Calculated properties

Mg1 O4 Zn3 (No. 156), +2.4% biaxial strain parallel to (11-20), zero out-of-plane strain by rigid-ion Morse (force field) -> softest optical mode frequency at q = 0 (negative if unstable) 77.08 cm⁻¹
ZrCuSi2 (P4/nmm), -1% biaxial strain in the (001) plane by PBE (remark: without LO-TO splitting) -> ω_max(Γ) 356 cm⁻¹
In2AlSb3 (Cc) by PBEsol -> formation energy -0.09 eV atom⁻¹
Au2 Cd1 Li1 Pt4 (No. 47), -1.2% (001) biaxial strain by PET-MAD-S 1.6 (machine-learned potential) -> energy difference ΔE with respect to the unstrained lattice 2.051 meV atom⁻¹, mean in-plane stress (negative in compression) -1.726 GPa
Cu3 In2 O6 Sc1 (No. 12), -2.25% [100] uniaxial strain by PBE -> energy difference ΔE with respect to the unstrained lattice 3.993 meV atom⁻¹, tension-positive uniaxial stress -3.922 GPa
Cd1 La2 Mo1 O6 (No. 148), -1% (0001) biaxial strain by PBEsol -> volume per atom 13.5 Å³/atom
kotulskite (PdTe) (P63/mmc) by MACE-MPA-0 (machine-learned potential) (remark: without LO-TO splitting) -> ω_max(Γ) 136 cm⁻¹
Mg1 S2 Sn1 (No. 129) by r2SCAN+rVV10 -> electron effective mass 0.59 m_e
double perovskite Cs2CuBiCl6 (No. 225), at a pressure of 8 GPa by PBEsol -> calculated Eg 0.82 eV
W2S3Se, sheet by LDA (remark: doubtful) -> electron affinity 3.74 eV
Ni1 Pd1 (No. 187), antiferromagnetic order between adjacent (10-11) planes by PBE -> largest local magnetic moment (spin contribution) 0.723 Bohr magnetons, energy with respect to the ferromagnetically initialized state 56.33 meV per Ni atom
magnesium metagermanate (No. 12), +1.5% [100] uniaxial strain by HSE06@PBE -> calculated Eg 4.48 eV [experiment: unstrained MgGeO3 (Pbca): optical gap = 5.68 eV (polycrystal, 295 K, diffuse reflectance)]